crystal, space group, case, method, remark, atomic volume [Å3/atom], measured
rhombohedral C2CrTi, "R-3m, rhombohedral", +2% uniaxial strain along [11-20], PBE, doubtful, 9, -
tetragonal PbTe3Tl4, "I4/mcm, tetragonal", -, PET-MAD-S 1.6 (machine-learned potential), -, 33, volume 31.96 Å³/atom (diffraction)
orthorhombic S2SeZn3, "C222, orthorhombic", +1.2% uniaxial strain along [010], PBE, -, 19, -
TaNb4N5, Cm, -, r²SCAN, -, 11, -
orthorhombic SSeZn2, "Pmn2_1, orthorhombic", +1.6% biaxial strain in the (010) plane, PET-OMAD-S (machine-learned potential), -, 21, -
tetragonal BaMoS4, "I4_1/a, tetragonal", -3% uniaxial strain along [001], PBEsol, -, 27, -
tetragonal MnSe, "I-4m2, tetragonal", -1.2% biaxial strain in the (110) plane, PBE, -, 24, unstrained MnSe (P63mc): volume 24.70 Å³/atom (diffraction)
orthorhombic HfO8TiZr2, "Pmm2, orthorhombic", at 6 GPa, CHGNet 0.3.0 (machine-learned potential), -, 11, -
monoclinic Ag2NiSn, "Pm, monoclinic", +1.5% biaxial strain in the (001) plane, PW91, -, 18, -
monoclinic GeSnTe2, "Cm, monoclinic", -1% biaxial strain in the (100) plane, PET-OMAD-S (machine-learned potential), -, 28, -
monoclinic AgCu7O4, "C2/m, monoclinic", +4.5% biaxial strain in the (001) plane, PBE, -, 14, -
CsGeI2Br, Pmmm, -0.8% biaxial strain in the (001) plane, SevenNet-0 (machine-learned potential), -, 40, -